Calculated properties

Task: estimate the mBJ result for SrAl2ZrO6 (I-42m) (under 10 GPa).
Answer: electron effective mass m* 1.30 m0

Q: What does PBE give for Zr2Ti2NbN5 (Immm) (+3% biaxial strain in the (100) plane)?
A: The density of states N(E) averaged over approximately E_F ± 0.2 eV is 0.402 states/eV per atom.

Task: estimate the PBEsol result for ordered Mg0.4Cd0.6Te (R3m) (under uniaxial strain of +2% in the [0001] direction, other dimensions fixed).
Answer: hole effective mass (harmonic mean over directions) 0.242 m0, energy relative to the unstrained structure 2.362 meV atom⁻¹ and axial stress under uniaxial loading (tensile positive) 1.227 GPa

Task: estimate the SevenNet-l3i5 (machine-learned potential) result for Ag (I4/mmm).
Answer: volume 18.2 Å³ per atom
Experimentally, Ag (Fm-3m) has a volume of 16.87 Å³/atom (diffraction).

Q: What does GW (G0W0 from PBE) give for ordered Ge0.25Sn0.75O2 (P2/m)?
A: The calculated bandgap energy is 2.52 eV.

Q: What does r2SCAN give for CdSnO3 (C2/m)?
A: The electron effective mass m* is 0.21 m0.

Q: What does HSE06 give for fluorite HfO2 (under 4 GPa)?
A: The calculated bandgap energy is 5.47 eV.
In the lab, HfO2 (phase not stated) at ambient pressure shows a band gap of 6.07 eV.

Task: estimate the HSE06@PBE result for BaHg2Si2S7 (Pc) (lattice fixed to that of BaHg2Si2Se7).
Answer: calculated bandgap energy 2.83 eV

Q: What does PBE give for TiTa2NbC4 (Cm) (-1.5% (010) biaxial strain)?
A: The volume is 10.8 Å³ per atom.

Q: What does MACE-MPA-0 (machine-learned potential) give for Ba2ZrTiO6 (Pmm2) (at 3 GPa)?
A: The volume is 14.2 Å³ per atom.

Q: What does r2SCAN give for TaNb5C6 (P-6m2)?
A: The density of states N(E) averaged over approximately E_F ± 0.4 eV is 0.714 states/eV per atom.

Q: What does PBEsol give for K2TiWO6 (Amm2)?
A: The volume is 12.3 Å³ per atom.

Q: What does HSEsol give for InN?
A: The calculated lowest direct band-gap energy E_dir is 0.685 eV.
When it is measured, the band gap is 0.7 eV (photoluminescence).

Task: estimate the PBEsol result for CeAuSn (P63mc) (-1% uniaxial strain along [0001]).
Answer: volume 23.8 Å³ per atom
Measurements on unstrained CeAuSn (P63mc) find a volume of 24.89 Å³/atom (diffraction).

Task: estimate the MACE-MPA-0 (machine-learned potential) result for NiFe (C2/m).
Answer: volume 11.5 Å³ per atom
When NiFe (P4/mmm) is measured, the volume is 11.49 Å³/atom (diffraction).

Task: estimate the r2SCAN result for a freestanding sheet of ordered AlSe0.5S0.5 (+1.5% in-plane biaxial strain).
Answer: conduction band minimum below the vacuum level 3.89 eV

Task: estimate the PBE+D3(BJ) result for HfVS4 (C2/m) (spins alternating (001) planes).
Answer: density 5.254 g/cm3 and average nearest-neighbor distance 2.409 Å

Q: What does PBEsol give for InBPSb (R3m) (under 6 GPa)?
A: The lowest zone-center optical phonon frequency (negative if imaginary) is 55.07 1/cm.

Q: What does r2SCAN give for HfNiSi2 (Pmn21)?
A: The density of states N(E) averaged over approximately E_F ± 0.2 eV is 0.278 states/eV per atom.

Task: estimate the PBEsol result for Pd5ZnSe (P4/mmm) (lattice fixed to that of Pd5CdSe).
Answer: density of states N(E) averaged over approximately E_F ± 0.2 eV 0.277 states/eV per atom

Task: estimate the rev-vdW-DF2 result for ordered GeSe0.25S0.75 (Pm).
Answer: calculated lowest direct band-gap energy E_dir 1.154 eV

Q: What does PBE give for SnSiO4 (P21)?
A: The electron effective mass m* is 0.55 m0.

Task: estimate the PBE result for W3GeSi5 (Imm2) (-0.8% (001) biaxial strain).
Answer: unit cell dimension a 3.223 Å, cell parameter along the b axis 9.680 Å, lattice parameter c 7.955 Å, density 10.23 g/cm3, average nearest-neighbor distance 2.603 Å and minimum first-shell coordination distance d_min of Ge 2.662 Å

Q: What does PW91 give for chalcopyrite CuGaTe2 (+0.8% (001) biaxial strain)?
A: The volume is 28.8 Å³ per atom.

Task: estimate the MACE-MPA-0 (machine-learned potential) result for ZrSnTe4 (P2/m) (remark: doubtful: it includes the strain energy of another functional's geometry).
Answer: formation enthalpy -0.49 eV atom⁻¹

Q: What does MACE-MPA-0+D3(BJ) (machine-learned potential) give for rutile SnO2 (P42/mnm)?
A: The G_VRH is 85.54 GPa, the isotropic Young's modulus in the Voigt–Reuss–Hill (VRH) scheme is 222.1 GPa, the C11 is 228.0 GPa, the C12 is 152.6 GPa, the C13 is 137.5 GPa and the C33 is 365.3 GPa.
In the lab, it shows a shear modulus of 101.8 GPa (cassiterite (rutile structure), 298 K, isotropic average), a Young's modulus of 263 GPa (298 K), a C11 of 261.7 GPa (cassiterite (rutile structure), 298 K), a C12 of 177.2 GPa (cassiterite (rutile structure), 298 K), a C13 of 156 GPa (single crystal, ultrasonic pulse superposition) and a C33 of 449.6 GPa (single crystal).

Q: What does PBE give for ordered AlP0.5As0.25Sb0.25 (Pmm2) (under 6 GPa)?
A: The volume is 21.9 Å³ per atom.

Q: What does LDA give for AlB4N5 (Cm) (remark: doubtful)?
A: The hole effective mass (harmonic mean over directions) is 1.067 m0.

Q: What does PBEsol give for wurtzite ZnSe?
A: The unit cell dimension a is 3.974 Å, the lattice parameter c is 6.530 Å, the density is 5.369 g/cm3 and the average nearest-neighbor distance is 2.437 Å.
Measurements on it find a = 4, c = 6.54 Å (hexagonal) and a density of 5.26 g/cm³ (wurtzite, 300 K).

Task: estimate the PBE result for InAlPSb (R3m) (+2% uniaxial strain along [11-20]) (remark: without LO-TO splitting).
Answer: highest-frequency Γ mode without LO–TO splitting 398 1/cm

Q: What does MACE-MPA-0 (machine-learned potential) give for Ir5Sn7 (I4mm) (+3% uniaxial strain along [001], other dimensions held)?
A: The energy relative to the unstrained structure is 11.34 meV atom⁻¹ and the axial stress under uniaxial loading (tensile positive) is 5.792 GPa.

Q: What does WC give for Na3Hg (Fm-3m)?
A: The volume is 27.7 Å³ per atom.